Calculated properties

formula & symmetry & case & theory & remark & result & lab value \\
\hline
CuCo2GaO4 & C2/m & +1.6% biaxial strain in the (100) plane & DFT-LDA & - & a-axis lattice constant 11.60 Å; b lattice parameter 2.817 Å; unit-cell edge length c 4.897 Å; volumetric mass density 6.596 g/cm3; average nearest-neighbor distance ⟨dNN⟩ 1.888 Å; shortest Co nearest-neighbour distance 1.867 Å & - \\
BeCd3S2Se2 & P3m1, No. 156 & - & DFT (PBEsol) & - & bulk modulus K 60 GPa & - \\
AgCuTa2O6 & R32, No. 155 & - & MACE-MPA-0 (machine-learned potential) & - & heat of formation -2.1 eV/atom & - \\
AuSe & P63mc, No. 186 & - & PBE+D3(BJ) & - & volumetric mass density 9.130 g/cm3; average nearest-neighbor distance ⟨dNN⟩ 2.503 Å; a-axis lattice constant 4.022 Å; unit-cell edge length c 7.164 Å; shortest interatomic distance involving Au 2.503 Å & - \\
Fe5Ni & Cmmm & +1.5% biaxial strain in the (001) plane & PW91 & - & DOS within ~0.2 eV of EF 0.847 states/eV per atom; DOS spin polarization near EF -55.43 %; largest atomic spin magnetic moment 2.682 μB & - \\
TiTaCSi & R3m, No. 160 & - & MACE-MPA-0 (machine-learned potential) & without LO-TO splitting & highest optical phonon frequency at Γ 547 cm⁻¹ & - \\
Ba2ScSbS6 & Fm-3m, No. 225 & - & DFT-LDA & - & heat of formation -1.4 eV/atom & - \\
2H-SnS2 & P-3m1 & +1.2% biaxial strain in the (0001) plane & GW (G0W0@PBE) & - & calculated band gap 1.9 eV & unstrained SnS2 (P-3m1): band gap 2.31 eV \\
α-NaFeO2 & R-3m, No. 166 & - & DFT (PBEsol) & not the ground state & magnetic moment 1.2 Bohr magnetons per atom & saturation moment per atom 1.25 μB (in a saturating field, pulsed-field magnetization to 25 T) \\
Y6ScInN8 & C2/m & - & DFT-LDA & - & atomic volume 13 A^3/atom & - \\
PbGe5 & P21, No. 4 & +2% biaxial strain in the (001) plane & DFT (PBEsol) & - & distance from Pb to its farthest first-shell neighbor 2.840 Å; strain along the (001) plane normal -1.879 % & - \\
MgGeO3 & R32, No. 155 & +1.6% biaxial strain in the (11-20) plane & PBE+D3 & - & calculated minimum direct band gap 2.809 eV & unstrained MgGeO3 (Pbca): optical gap 5.68 eV (polycrystal, 295 K, diffuse reflectance) \\